We ran r²SCAN+U, at the ground state's structure on La2MgO2Se2 (Ibam) and found that its estimated depth of the Ce³⁺ 5d level below the conduction band edge is 0.27 eV.

When Hg3Mg8ReS12(010) (P1) (alternative termination) is calculated with r2SCAN, the surface formation energy is 0.53 J/m^2.

We ran r²SCANh on Be15HgS8Se8 (Fmm2) and found that its cell volume per atom is 16.3 Å3/atom.

When the (11-1) surface of CaZn31O16Se16 (C2) is calculated with r2SCAN, the surface formation energy is 0.56 J/m^2.

When Ag10S11Si3 (P-1) is calculated with HSE06, the total magnetic moment per atom is 0.00 μB/atom.

We ran r2SCAN on C16Hf7N32Ti (C2) and found that its high-frequency dielectric constant ε∞ (r2SCAN) is 4.36.

When Ti2Ta3B6 (Cmmm) is calculated with r2SCAN, the theoretical bandgap is 0.00 eV.

We ran r2SCAN on Ge2O7Sn2 (P-1) and found that its density is 5.48 g cm⁻³, its E_hull (compound itself excluded from the hull) is 88 meV atom⁻¹ and its E_coh is 4.78 eV per atom.

When AgAs3Sn2(021) (Cc) is calculated with r2SCAN, the surface formation energy is 0.48 J/m^2.

When Er5Tl3 (I4/mcm) is calculated with r²SCAN+rVV10, the density is 11.01 g cm⁻³, the E_hull (compound itself excluded from the hull) is 27 meV atom⁻¹ and the electronic density of states at the Fermi level N(EF) is 0.44 per eV per atom.

We ran r²SCAN+rVV10 on Zn(NH3)CO3(010) (Pna2_1) and found that its surface formation energy is 0.44 J/m^2.

We ran r2SCAN on Ir2MgY2 (P4/mbm) and found that its density is 9.20 g cm⁻³, its E_hull (compound itself excluded from the hull) is 120 meV atom⁻¹, its E_coh is 5.52 eV per atom and its electronic density of states at the Fermi level N(EF) is 0.58 per eV per atom.

We ran r2SCAN on AgHf7O16 (P1) and found that its density is 10.00 g cm⁻³, its E_hull (compound itself excluded from the hull) is 99 meV atom⁻¹ and its E_coh is 7.11 eV per atom.

We ran HSE06 on Cl18KNaNb6Sr (R3) and found that its enthalpy of formation is -1.66 eV per atom.

We ran r2SCAN on the (010) surface of Ti5Si4 (Pnma) and found that its work function φ is 5.07 eV.

When CoSc2Sn6(110) (Cmmm) (spin-unpolarized) is calculated with r2SCAN, the surface formation energy is 0.92 J/m^2.

When AgAlMg14 (P4/mmm) is calculated with r2SCAN, the density is 2.30 g cm⁻³, the E_hull (compound itself excluded from the hull) is 36 meV atom⁻¹, the E_coh is 1.90 eV per atom and the electronic density of states at the Fermi level N(EF) is 0.37 per eV per atom.

When HfMoSi(210) (Pnma) is calculated with r2SCAN, the surface formation energy is 2.30 J/m^2.

When HoNbO4 (C2/c) is calculated with r2SCAN, the B0 is 159 GPa. Experiment gives it a bulk modulus of 185 GPa (fergusonite, monoclinic, 300 K, high-pressure powder XRD).

When SnTa2O6 (C2/c) is calculated with an optimally tuned hybrid (PBE-based, with a spin-orbit correction), the excess of the minimum direct energy gap over Eg as predicted by the optimally tuned hybrid is 0.03 eV.

We ran r2SCAN on N4NbTiZr (Amm2) and found that its enthalpy of formation is -1.60 eV per atom.

When Co6Dy3Sn5 (Immm) is calculated with r²SCAN+rVV10, the B0 is 107 GPa.

When the point defect Ge_{As} in anti-Ruddlesden–Popper As2Ca4O (I4/mmm) is calculated with r²SCAN, against HSE06's band edges, the depth of the defect's deepest level from the nearer band edge is 0.78 eV and the dopant acceptor ionization energy EA − EV is 0.78 eV.

We ran r2SCAN on the (01-12) surface of Ba3CoNb2O9 (P-3m1) and found that its surface formation energy is 0.92 J/m^2.